Relaxed structures from a DFT study of interstitial F in TiO2 (I41/amd)

They can include metastable forms and reference structures, such as a clean host or a free molecule. Learned potentials proposed many of the starting structures, and made any amorphous part.

A periodic cell (FO48Ti24, charge +3), relaxed in HSE06 with forces of up to 0.14 eV/Å left:
73
Lattice="0 0 9.58 -7.5551 7.5551 0 -9.4438 -1.8888 4.79" pbc="T T T"
Ti -3.774 2.96 1.217
Ti -7.473 6.561 1.207
O -5.644 2.768 1.583
O -9.382 6.61 1.64
O -7.527 2.817 3.175
O -3.78 2.829 3.166
O -11.271 6.472 3.197
O -7.499 6.571 3.193
Ti -5.63 -1.015 3.578
Ti -9.422 2.797 3.595
Ti -5.693 2.894 3.568
Ti -9.33 6.526 3.626
O -9.385 0.91 4.015
O -5.635 0.919 3.992
O -1.874 0.888 4.022
O -13.201 4.694 4.015
O -9.37 4.675 4.023
O -5.611 4.721 3.99
O -5.655 2.828 5.539
O -9.355 -0.977 5.562
O -5.624 -0.962 5.565
O -13.205 2.837 5.606
O -9.415 2.781 5.581
O -9.43 6.571 5.591
Ti -5.687 0.955 5.817
Ti -9.465 0.908 5.942
Ti -1.744 0.867 5.961
Ti -9.387 4.658 6.003
Ti -5.644 4.721 5.986
Ti -13.17 4.766 6.024
O -11.337 0.83 6.367
O -15.053 4.705 6.426
O -11.289 4.659 6.411
O -7.51 4.729 6.404
O -7.47 0.918 6.522
O -3.853 0.913 6.515
O -9.544 0.932 7.948
O -1.766 0.945 7.958
O -9.396 4.621 7.951
O -5.636 4.644 7.97
O -13.149 4.808 7.988
Ti -3.515 1.077 8.307
O -5.777 1.234 8.276
Ti -11.265 4.528 8.349
Ti -11.426 0.843 8.399
Ti -7.836 0.946 8.445
Ti -15.046 4.734 8.39
Ti -7.525 4.692 8.387
O -7.579 -0.941 8.797
O -11.337 2.769 8.787
O -7.634 2.817 8.828
O -3.691 2.826 8.828
F -10.934 6.514 8.777
O -7.511 6.575 8.805
O -5.24 0.306 8.979
O -11.301 4.673 10.342
O -11.35 0.892 10.363
O -7.602 0.921 10.387
O -3.631 0.855 10.418
O -15.033 4.709 10.356
O -7.509 4.704 10.376
Ti -7.48 -0.962 10.75
Ti -11.299 2.745 10.817
Ti -7.545 2.817 10.778
Ti -11.229 6.417 10.928
O -9.393 -1.007 11.163
O -5.596 -0.957 11.218
O -13.194 2.821 11.216
O -9.431 2.807 11.206
O -7.496 -0.985 12.744
O -11.304 2.795 12.759
Ti -13.212 2.861 13.142
Ti -9.306 -1.003 13.206

A periodic cell (FO48Ti24, charge +3), relaxed in DD-RSH-CAM with forces of up to 0.11 eV/Å left:
73
Lattice="0 0 9.58 -7.5551 7.5551 0 -9.4438 -1.8888 4.79" pbc="T T T"
Ti -3.767 2.977 1.235
Ti -7.476 6.564 1.204
O -5.636 2.771 1.599
O -9.387 6.589 1.647
O -7.526 2.821 3.164
O -3.777 2.845 3.166
O -11.272 6.465 3.192
O -7.502 6.575 3.181
Ti -5.633 -1.008 3.583
Ti -9.415 2.8 3.596
Ti -5.69 2.886 3.576
Ti -9.334 6.53 3.624
O -9.384 0.909 4.023
O -5.641 0.92 4.01
O -1.877 0.888 4.03
O -13.201 4.698 4.018
O -9.371 4.676 4.033
O -5.624 4.718 4.005
O -5.664 2.828 5.533
O -9.377 -0.978 5.551
O -5.623 -0.962 5.558
O -13.207 2.844 5.589
O -9.418 2.783 5.57
O -9.414 6.574 5.579
Ti -5.698 0.955 5.827
Ti -9.463 0.908 5.941
Ti -1.733 0.868 5.957
Ti -9.388 4.661 5.999
Ti -5.647 4.721 5.992
Ti -13.175 4.762 6.026
O -11.34 0.854 6.38
O -15.056 4.714 6.435
O -11.289 4.662 6.423
O -7.512 4.719 6.418
O -7.495 0.916 6.505
O -3.849 0.927 6.524
O -9.537 0.912 7.94
O -1.768 0.927 7.948
O -9.398 4.641 7.946
O -5.634 4.653 7.962
O -13.153 4.78 7.976
O -5.805 1.221 8.207
Ti -3.509 1.089 8.297
Ti -11.262 4.525 8.346
Ti -11.412 0.849 8.396
Ti -7.828 0.943 8.446
Ti -15.055 4.725 8.392
Ti -7.523 4.692 8.391
O -7.575 -0.946 8.812
O -11.321 2.766 8.799
O -7.643 2.818 8.836
O -3.693 2.82 8.842
F -10.978 6.5 8.812
O -7.499 6.575 8.817
O -5.242 0.329 8.921
O -11.305 4.658 10.34
O -11.331 0.888 10.351
O -7.596 0.921 10.372
O -3.603 0.857 10.442
O -15.027 4.708 10.352
O -7.498 4.702 10.366
Ti -7.476 -0.962 10.753
Ti -11.296 2.741 10.819
Ti -7.544 2.817 10.779
Ti -11.232 6.396 10.935
O -9.384 -1.002 11.177
O -5.589 -0.945 11.223
O -13.193 2.809 11.225
O -9.427 2.807 11.218
O -7.494 -0.987 12.737
O -11.303 2.798 12.749
Ti -13.206 2.868 13.138
Ti -9.31 -1.002 13.206
